r2SCAN gives intermetallic LaNi2Zn5 (Immm) a formation energy from the elements of -0.29 eV per atom.
DD-RSH-CAM with spin-orbit coupling gives zinc-blende CdSe (F-43m) a calculated energy gap of 1.94 eV. In the lab, it shows a band gap of 1.7 eV (sphalerite, 300 K, direct).
r2SCAN predicts that Sc4C (scandium carbide) (P-3m1) has a calculated density of 3.03 g/cc, a signed distance to the hull of all other phases (positive above) of 86 meV per atom, an atomization energy per atom of 5.01 eV per atom and a density of states at the Fermi energy of 0.59 per eV per atom.
r2SCAN gives TmCoGe (thulium cobalt germanide) (Pnma) (remark: 4f moments left out) a maximum atomic magnetic moment μ_max of 1.17 Bohr magnetons, a saturation magnetic polarisation J_s of 0.00 T, an absolute value of the spin polarization at E_F of 0.00 % and an energy advantage of parallel spin alignment over the best alternative arrangement of -62 meV per magnetic atom.
r2SCAN gives Os1 Sb1 Se1 (P2_1/c) a formation energy from the elements of -0.24 eV per atom.
optB86b-vdW gives HfTeSe (P3m1) a net spin moment of 0.00 μ_B/atom.
r2SCAN gives intermetallic Co2Ni2Cu (P-3m1) a B_0 of 207 GPa.
r2SCAN+DMFT at 600 K with no U on the anions, paramagnetic, from the conductivity under 0.5 eV predicts that N3 P1 Ti4 (P6_3/mmc) has a DMFT plasma frequency from the optical conductivity below 0.5 eV of 4.29 eV.
HSE06+D3 predicts that Cd1 In1 Sb1 Se1 (R3m) has a net spin moment of 0.00 μ_B/atom.
r2SCAN gives GaTi3N4 (gallium titanium nitride) (Pm-3m) a net spin moment of 0.00 μ_B/atom.
HSE06+D3 predicts that Mg2SeS (R3m) has a volume per atom of 23.5 Å3/atom.
derived from AMSET without the carriers' screening of phonons (r2SCAN's bands fitted to HSE06's, with spin-orbit coupling), and from the phonons' Boltzmann equation (r2SCAN+rVV10) gives Cd2 Se1 Te2 Zn1 (Cmc2_1) an n-type zT_max at 600 K with κ_lat extrapolated from 300 K of 0.164.
a fit to the RPA's screening (on r2SCAN's bands) gives β-BeO a range-separation parameter μ of 1.53 Å⁻¹.
HSE06 predicts that Ba3AlP3 (barium aluminum phosphide) (Cmce) has a calculated E_g (direct) of 1.39 eV.
r2SCAN+rVV10 predicts that Sc2BiSe (scandium bismuth selenide) (P-6m2) has a volume per atom of 23.9 Å3/atom.
r2SCAN with the coupling to phonons gives Ti3GeN2 (P63/mmc) a Sommerfeld coefficient γ (r2SCAN, SOC-corrected where applicable) of 9.03 mJ/(mol K²).
r2SCAN+rVV10, at 300 K with vibrations predicts that intermetallic Ca4Bi3 (I-43d) has a V(300 K) from r2SCAN with phonon contributions of 32.06 Å3/atom.
the bands' velocities (r2SCAN, with PBEsol's spin-orbit correction) predicts that W2AlB2 (Cmmm) (spin-orbit: if heavy) has a Drude plasma energy at the r2SCAN level, with any correction for the spin-orbit interaction of 5.00 eV.
r2SCAN gives Al1 Ca1 O6 Si1 Y1 (Pc) a volume per atom of 9.7 Å3/atom.
r2SCAN+rVV10 predicts that YWB4 (yttrium tungsten boride) (Pbam) has a calculated density of 8.29 g/cc, a signed distance to the hull of all other phases (positive above) of -44 meV per atom and an atomization energy per atom of 6.97 eV per atom.
r2SCAN with the coupling to phonons predicts that intermetallic La3Au8Al3 (C2/m) has an electronic specific heat coefficient γ calculated with r2SCAN of 24.46 mJ/(mol K²).
r2SCAN gives Ta2N (P-31m) a formation energy from the elements of -1.03 eV per atom. Experiment gives Ta2N (P-31m) a formation enthalpy of -270.7 kJ/mol (298.15 K, combustion bomb calorimetry).
G0W0@PBEsol predicts that KSrN4 (potassium strontium nitride) (C2/m) (start: PBEsol) has a G0W0 quasiparticle weight at the Fermi level (PBEsol starting point) of 0.533, a G0W0 band narrowing at the Fermi level (PBEsol starting point) of 10 % and an occupied bandwidth from G₀W₀ on top of PBEsol of 1.68 eV.
r2SCAN gives Sc2Nb3Si3 (scandium niobium silicide) (Amm2) an electrical resistivity due to phonon scattering at 300 K in the direction of highest conductivity (r²SCAN plus any spin-orbit coupling correction) of 42.98 uOhm cm.
r2SCANh predicts that CaMg2Ga2N4 (calcium magnesium gallium nitride) (Cm) has a net spin moment of 0.00 μ_B/atom.
Boltzmann equation in the hybrid HSE06 predicts that Mg3NiO4 (Pm-3m) has a κ_C/(κ_P + κ_C) at 300 K (phonon BTE, HSE06) of 1.71 % and a HSE06-BTE average phonon linewidth normalized by frequency at 300 K of 0.94 %.
r2SCAN+rVV10 gives Ba1 Cu2 Ge1 S4 (P3_121) a B_0 of 67 GPa.
r2SCAN+rVV10, for the best-conducting or the mean polarisation gives intermetallic InSnBi (Pnma) a lowest plasmon energy for the most conductive or the average polarisation of 12.59 eV.
r2SCAN gives Cu2 Mn1 S4 Si1 (I-4) (remark: without LO-TO splitting) a highest Γ-point phonon frequency of 488 1/cm.
r2SCAN predicts that Ti3W2O12 (titanium tungsten oxide) (Pbcn) has a B_0 of 62 GPa.
r2SCAN gives intermetallic TaNi7 (I4/mmm) (remark: the magnetic order is undecided) a net spin moment of 0.28 μ_B/atom.
full matrix elements in PBEsol, on HSE06's bands predicts that AgCdInS3 (silver cadmium indium sulfide) (Cm) has a hole mobility calculated with full matrix elements of 30 cm² V⁻¹ s⁻¹.